Computed values

The (110) surface plane of MgSnBi2 (space group I-42d, No. 122) (t_film = 14.2 Å) was studied in PBEsol+D3(BJ), where its calculated minimum direct band gap equals 0.305 eV. A sheet of WMoO6 (space group Pm) (1 layer) was studied in HSE, where its calculated minimum direct band gap equals 3.503 eV. Within r2SCAN+D3(BJ), an ultrathin sheet of BaBi2O4 (space group C2/m, No. 12) (thickness of 2 layers) is found to have a calculated minimum direct band gap of 3.197 eV. A sheet of CaThI6 (space group C2/m) (3 layers) was studied in HSE06+D3(BJ), where its calculated minimum direct band gap equals 3.680 eV. An ultrathin sheet of SnSSe (space group P2/m, No. 10) (thickness of 2 layers) was studied in r2SCAN+D3(BJ), where its calculated minimum direct band gap equals 1.235 eV. Within HSEsol+SOC, the (010) surface plane of AgBi2S3F (space group P2_1/m, No. 11) (t_film = 3.9 Å) is found to have a calculated minimum direct band gap of 2.346 eV. Within HSEsol+SOC, stannite-type Cu2HgGeTe4 (remark: doubtful: the gap is so narrow that the bands may be crossed or inverted) is found to have a calculated minimum direct band gap of 0.081 eV. The (001) surface plane of RbHgBr3 (space group C2/m, No. 12) (t_film = 10.2 Å) was studied in r²SCAN, where its calculated minimum direct band gap equals 2.886 eV. The (11-20) surface of In2Al2P3As (space group P3m1) (4.0 Å film) was studied in HSE, where its calculated minimum direct band gap equals 2.900 eV. The (100) surface plane of LaInOSe2 (space group P4/nmm, No. 129) (t_film = 8.2 Å) was studied in HSEsol, where its calculated minimum direct band gap equals 2.317 eV. Within sX-LDA, the (11-20) surface plane of Ga3AlP3Sb (space group R3m, No. 160) (t_film = 7.9 Å) is found to have a calculated minimum direct band gap of 1.609 eV. Within r²SCAN, the (11-20) surface plane of ScAgTe2 (space group R3m, No. 160) (t_film = 8.4 Å) is found to have a calculated minimum direct band gap of 1.333 eV. The (11-20) surface plane of LaCu2InO4 (space group P-3m1, No. 164) (t_film = 9.0 Å) was studied in BLYP+D3, where its calculated minimum direct band gap equals 0.627 eV. lanthanum sesquiselenide (space group P2_1/m, No. 11) was studied in HISS, where its calculated minimum direct band gap equals 1.671 eV. Experiment gives La2Se3 (I-43d) a band gap of 2.3 eV. The (11-20) surface of CaMg5P4 (space group P-3m1) (6.3 Å film) was studied in HSE12s, where its calculated minimum direct band gap equals 1.601 eV. The (100) surface plane of Pb3SSeTe (space group C2/m, No. 12) (t_film = 19.5 Å) was studied in MS-B86bl, where its calculated minimum direct band gap equals 0.590 eV. Within r2SCAN+D3(BJ)-ATM, TiSiO4 (space group P-421m) is found to have a calculated minimum direct band gap of 2.035 eV. rutile (titania) was studied in HSE, where its calculated minimum direct band gap equals 3.296 eV. Measurements on TiO2 (P42/mnm) find a smallest direct gap of 3.2 eV (rutile). Within HSEsol, an ultrathin sheet of HgHI (space group P1, No. 1) (thickness of 2 layers) is found to have a calculated minimum direct band gap of 2.479 eV and a harmonic mean of the directional hole effective masses of 4.090 m_0. Sr2Cu2ZnO2Se2 (space group I4/mmm, No. 139) was studied in r2SCAN+D3(BJ)-ATM, where its calculated minimum direct band gap equals 1.247 eV. Experimentally, Sr2Cu2ZnO2Se2 (I4/mmm) has a band gap of 2.2 eV. Tl2Cu2HfS4 (space group C2/m, No. 12) was studied in DFT-LDA, where its calculated minimum direct band gap equals 0.329 eV. Within BLYP, KAgSe (space group P4/nmm) is found to have a calculated minimum direct band gap of 0.513 eV. The (10-10) surface plane of NaClF2 (space group R-3m, No. 166) (t_film = 7.5 Å) was studied in HSE, where its calculated minimum direct band gap equals 3.693 eV. Within HISS, ZnAlPS (space group R3m, No. 160) is found to have a calculated minimum direct band gap of 3.558 eV and a harmonic mean of the directional hole effective masses of 0.377 m_0. The (010) surface plane of ordered Hg0.6Zn0.4Te (space group Imm2, No. 44) (t_film = 11.2 Å) was studied in r2SCAN+D3(BJ), where its calculated minimum direct band gap equals 1.166 eV. Within HSEsol, MgAg2SiS4 (space group I-42m, No. 121) is found to have a calculated minimum direct band gap of 2.605 eV. Within GGA-PBEsol, HCdOF (space group Pmn2_1, No. 31) is found to have a calculated minimum direct band gap of 1.891 eV. Within GGA-PBEsol, the (100) surface plane of In2AlPAs2 (space group I-4m2, No. 119) (t_film = 6.2 Å) is found to have a calculated minimum direct band gap of 0.820 eV. Within HSE, a slab cut parallel to the (100) plane of Ca4GeS5 (roughly 9 angstroms thick, using the ordered phase's crystallographic axes, outermost calcium atoms replaced by zinc) is found to have a calculated minimum direct band gap of 3.377 eV. The (010) surface plane of caesium selenide (space group Fdd2, No. 43) (t_film = 14.4 Å) was studied in HSE, where its calculated minimum direct band gap equals 2.541 eV. Within GGA-PBEsol, the (100) surface of Li4CuNCl2 (space group Immm) (7.2 Å film) is found to have a calculated minimum direct band gap of 0.453 eV. Within HSE, the (110) surface plane of ScInZnSe3 (space group Cmcm, No. 63) (t_film = 7.5 Å) is found to have a calculated minimum direct band gap of 2.738 eV.